{"compound": "zinc-blende InSb", "space_group": "F-43m", "system": "-1.5% biaxial strain in the (001) plane", "method": "PET-OMat-S (machine-learned potential)", "strain-induced change in total energy [meV atom⁻¹]": 2.499, "mean in-plane normal stress in the tension-positive convention [GPa]": -0.741}
{"compound": "InGa2Al3N6", "space_group": "#157", "method": "PBE", "average volume per atom [A^3/atom]": 11.8}
{"compound": "MgZnSSe", "space_group": "#156", "system": "lattice parameters set to CdZnSSe values", "method": "LDA", "CBM effective mass [m_e]": 0.15}
{"compound": "HfZrCN", "space_group": "P3m1", "method": "PBEsol", "incompressibility [GPa]": 252}
{"compound": "ordered Zr0.5Hf0.5O2", "space_group": "#115", "system": "biaxially strained by +2% in the (001) plane, cell otherwise fixed", "method": "PBE", "strain-induced change in total energy [meV atom⁻¹]": 15.01, "mean in-plane normal stress in the tension-positive convention [GPa]": 10.39}
{"compound": "ScVAlC", "space_group": "#187", "system": "-3% axial strain along [11-20] at fixed cross-section", "method": "PET-OMat-S (machine-learned potential)", "strain-induced change in total energy [meV atom⁻¹]": 8.665, "uniaxial tensile stress (negative in compression) [GPa]": -6.544}
{"compound": "ordered W0.5Mo0.5O3", "space_group": "#11", "system": "ordering with P21/m symmetry, 0% of pairs unlike", "method": "rev-vdW-DF2", "average volume per atom [A^3/atom]": 12.7}
{"compound": "Sb2S3", "space_group": "#15", "system": "under an applied pressure of 2 GPa", "method": "PBE+D3(BJ)", "computed VBM–CBM gap [eV]": 0.45, "observed": "Sb2S3 (orthorhombic stibnite, Pnma) at ambient pressure: band gap = 1.7 eV (single crystal, optical absorption)"}
{"compound": "Cs2Se3", "space_group": "Cmc21", "method": "PBEsol", "mass density [g cm⁻³]": 4.641, "⟨dNN⟩ [Å]": 2.851, "lattice parameter along the a axis [Å]": 7.742, "unit-cell edge length b [Å]": 11.56, "lattice parameter c [Å]": 8.037, "average distance from the Se site to its first coordination shell [Å]": 2.398, "observed": "a = 8.015, b = 11.406, c = 8.282 Å (diffraction, on the paper's own axes)"}
{"compound": "Ga2AlP3", "space_group": "I-4m2", "method": "PBEsol", "direction-averaged hole mass mh (harmonic mean) [m_e]": 0.250, "polycrystalline shear modulus in the Voigt-Reuss-Hill approximation [GPa]": 50.30, "polycrystalline Young's modulus (Hill) [GPa]": 126.2, "single-crystal elastic constant C11 [GPa]": 162.2, "single-crystal elastic constant C12 [GPa]": 32.52}
{"compound": "B3Al2Sb5", "space_group": "#44", "method": "PBEsol", "formation energy per atom [eV/atom]": 0.30}
{"compound": "ReTe2", "space_group": "#205", "method": "AM05", "computed VBM–CBM gap [eV]": 0.00}